{"compound": "ZrSnS₄", "space_group": "P-3m1, no. 164", "method": "rev-vdW-DF2", "D_calc [g/cm3]": 4.128, "average nearest-neighbour interatomic distance [angstrom]": 2.579, "cell parameter a [angstrom]": 3.669, "c lattice constant [angstrom]": 11.67, "average nearest-neighbor distance at the 6-coordinate Zr site [angstrom]": 2.569}
{"compound": "V₃In₂N", "space_group": "P4₁32, no. 213", "method": "DFT-PBEsol", "D_calc [g/cm3]": 8.072, "average nearest-neighbour interatomic distance [angstrom]": 2.284, "cell parameter a [angstrom]": 6.884, "average nearest-neighbor distance at the 12-coordinate In site [angstrom]": 2.807}
{"compound": "PbZnSe₂", "space_group": "R-3m, no. 166", "method": "DFT-PBEsol", "D_calc [g/cm3]": 7.809, "average nearest-neighbour interatomic distance [angstrom]": 2.764, "cell parameter a [angstrom]": 3.983, "c lattice constant [angstrom]": 19.99, "average nearest-neighbor distance at the 3-coordinate Se site [angstrom]": 2.679}
{"compound": "CsTlCl₃", "space_group": "Fm-3m, no. 225", "system": "-1% biaxial strain in the (001) plane", "method": "DFT (r2SCAN)", "D_calc [g/cm3]": 4.307, "average nearest-neighbour interatomic distance [angstrom]": 2.895, "minimum first-shell coordination distance d_min of Cs [angstrom]": 3.910, "longest Cs bond length in the first coordination shell [angstrom]": 3.939, "(001) out-of-plane strain [%]": 0.458}
{"compound": "ordered PtS₁.₅Se₀.₅", "space_group": "P3m1, no. 156", "method": "PBE+D3(BJ)", "D_calc [g/cm3]": 8.190, "average nearest-neighbour interatomic distance [angstrom]": 2.416, "cell parameter a [angstrom]": 3.595, "c lattice constant [angstrom]": 10.24, "average nearest-neighbor distance at the 6-coordinate Pt site [angstrom]": 2.422}
{"compound": "Al3InP4", "space_group": "P-43m", "system": "-0.5% uniaxial strain along [001]", "method": "DFT-PBEsol", "D_calc [g/cm3]": 3.078, "average nearest-neighbour interatomic distance [angstrom]": 2.395, "minimum first-shell coordination distance d_min of Al [angstrom]": 2.378, "longest Al bond length in the first coordination shell [angstrom]": 2.379, "average lateral strain [%]": 0.175}
{"compound": "cubic WO₃", "system": "-0.75% biaxial strain in the (001) plane", "method": "DFT-PBEsol", "D_calc [g/cm3]": 7.141, "average nearest-neighbour interatomic distance [angstrom]": 1.887, "minimum first-shell coordination distance d_min of O [angstrom]": 1.883, "longest O bond length in the first coordination shell [angstrom]": 1.900, "(001) out-of-plane strain [%]": 0.107, "expt.": "unstrained WO3 (monoclinic, P21/c): density 7.2 g/cm³"}
{"compound": "ScBSb₂", "space_group": "Amm2, no. 38", "method": "DFT-PBEsol", "D_calc [g/cm3]": 6.036, "average nearest-neighbour interatomic distance [angstrom]": 2.400, "cell parameter a [angstrom]": 20.20, "b-axis lattice constant [angstrom]": 5.583, "c lattice constant [angstrom]": 5.839, "average distance from the Sb site to its first coordination shell [angstrom]": 2.270}
{"compound": "ordered Al₀.₅Ga₀.₅P", "space_group": "P-4m2, no. 115", "method": "DFT-PBE", "D_calc [g/cm3]": 3.157, "average nearest-neighbour interatomic distance [angstrom]": 2.382, "cell parameter a [angstrom]": 3.895, "c lattice constant [angstrom]": 5.501, "average nearest-neighbor distance at the 4-coordinate Al site [angstrom]": 2.380}
{"compound": "LaPd2Si2", "space_group": "I4/mmm", "method": "DFT-PBE", "D_calc [g/cm3]": 7.326, "average nearest-neighbour interatomic distance [angstrom]": 2.624, "cell parameter a [angstrom]": 4.305, "c lattice constant [angstrom]": 9.976, "average nearest-neighbor distance at the 4-coordinate Pd site [angstrom]": 2.508, "expt.": "a = 4.284, c = 9.862 Å (ThCr2Si2-type tetragonal, powder X-ray diffraction)"}
{"compound": "CdAs₂", "space_group": "Pna2₁, no. 33", "method": "DFT-PBE", "D_calc [g/cm3]": 5.085, "average nearest-neighbour interatomic distance [angstrom]": 2.518, "cell parameter a [angstrom]": 10.48, "b-axis lattice constant [angstrom]": 5.777, "c lattice constant [angstrom]": 5.656, "average nearest-neighbor distance at the 2-coordinate As site [angstrom]": 2.464, "expt.": "CdAs2 (tetragonal, I4122): density 5.88 g/cm³"}
{"compound": "KAs₄O₆I", "space_group": "P6/mmm, no. 191", "method": "DFT-PBE", "D_calc [g/cm3]": 3.894, "average nearest-neighbour interatomic distance [angstrom]": 2.114, "cell parameter a [angstrom]": 5.370, "c lattice constant [angstrom]": 9.592, "average nearest-neighbor distance at the 24-coordinate I site [angstrom]": 3.887, "expt.": "a = 5.281, c = 9.169 Å (diffraction)"}
{"compound": "IrCuAl", "space_group": "P3m1, no. 156", "method": "DFT-PBEsol", "D_calc [g/cm3]": 11.69, "average nearest-neighbour interatomic distance [angstrom]": 2.538, "cell parameter a [angstrom]": 2.760, "c lattice constant [angstrom]": 6.089, "average nearest-neighbor distance at the 12-coordinate Ir site [angstrom]": 2.682}
{"compound": "Sn₆O₅Se", "space_group": "Amm2, no. 38", "method": "rev-vdW-DF2", "D_calc [g/cm3]": 6.078, "average nearest-neighbour interatomic distance [angstrom]": 2.225, "cell parameter a [angstrom]": 10.72, "b-axis lattice constant [angstrom]": 3.561, "c lattice constant [angstrom]": 12.47, "average nearest-neighbor distance at the 5-coordinate O site [angstrom]": 2.455}
{"compound": "PbSi7C8", "space_group": "P3m1", "method": "DFT (r2SCAN)", "D_calc [g/cm3]": 4.633, "average nearest-neighbour interatomic distance [angstrom]": 1.898, "cell parameter a [angstrom]": 3.150, "c lattice constant [angstrom]": 20.85, "average nearest-neighbor distance at the 4-coordinate Pb site [angstrom]": 2.163}
{"compound": "PtCd₄", "space_group": "P4/nbm, no. 125", "method": "DFT-PBEsol", "D_calc [g/cm3]": 10.26, "average nearest-neighbour interatomic distance [angstrom]": 2.735, "cell parameter a [angstrom]": 5.965, "c lattice constant [angstrom]": 5.866, "average nearest-neighbor distance at the 13-coordinate Cd site [angstrom]": 3.205}
{"compound": "ordered In₀.₅Al₀.₅Sb", "space_group": "P-4m2, no. 115", "method": "DFT-PBEsol", "D_calc [g/cm3]": 5.040, "average nearest-neighbour interatomic distance [angstrom]": 2.713, "cell parameter a [angstrom]": 4.481, "c lattice constant [angstrom]": 6.322, "minimum distance from In to any other atom [angstrom]": 2.803}
{"compound": "GeSc2S2Te2", "space_group": "I-4m2", "method": "DFT-PBE", "D_calc [g/cm3]": 4.606, "average nearest-neighbour interatomic distance [angstrom]": 2.701, "cell parameter a [angstrom]": 5.749, "c lattice constant [angstrom]": 10.51, "average nearest-neighbor distance at the 6-coordinate Sc site [angstrom]": 2.819}
{"compound": "AgTaW₂", "space_group": "Cmm2, no. 35", "method": "DFT-PBEsol", "D_calc [g/cm3]": 16.66, "average nearest-neighbour interatomic distance [angstrom]": 2.722, "cell parameter a [angstrom]": 3.200, "b-axis lattice constant [angstrom]": 4.443, "c lattice constant [angstrom]": 9.202, "average nearest-neighbor distance at the 14-coordinate Ag site [angstrom]": 2.983}
{"compound": "HfWO₅", "space_group": "Pm, no. 6", "method": "DFT-PBE", "D_calc [g/cm3]": 7.470, "average nearest-neighbour interatomic distance [angstrom]": 1.905, "cell parameter a [angstrom]": 3.914, "b-axis lattice constant [angstrom]": 3.825, "c lattice constant [angstrom]": 6.659, "β (conventional cell) [degrees]": 99.54}
{"compound": "ErTaC₂", "space_group": "R-3m, no. 166", "method": "DFT-PBEsol", "D_calc [g/cm3]": 12.44, "average nearest-neighbour interatomic distance [angstrom]": 2.277, "cell parameter a [angstrom]": 3.236, "c lattice constant [angstrom]": 16.44, "average nearest-neighbor distance at the 6-coordinate Er site [angstrom]": 2.406}
{"compound": "MnCl₂", "space_group": "P4₂/nmc, no. 137", "method": "PBE+D3(BJ)", "remark": "not the ground state", "D_calc [g/cm3]": 2.722, "average nearest-neighbour interatomic distance [angstrom]": 2.365, "cell parameter a [angstrom]": 3.881, "average nearest-neighbor distance at the 4-coordinate Mn site [angstrom]": 2.365, "expt.": "MnCl2 (R-3m): density 2970 kg/m³"}
{"compound": "ReAg", "space_group": "Pm-3m, no. 221", "method": "DFT (r2SCAN)", "D_calc [g/cm3]": 15.75, "average nearest-neighbour interatomic distance [angstrom]": 2.721, "cell parameter a [angstrom]": 3.141, "average nearest-neighbor distance at the 8-coordinate Re site [angstrom]": 2.721}
{"compound": "In₂AlN₃", "space_group": "I-4m2, no. 119", "method": "DFT (r2SCAN)", "D_calc [g/cm3]": 6.037, "average nearest-neighbour interatomic distance [angstrom]": 2.039, "cell parameter a [angstrom]": 3.371, "c lattice constant [angstrom]": 14.46, "average nearest-neighbor distance at the 4-coordinate N site [angstrom]": 2.077}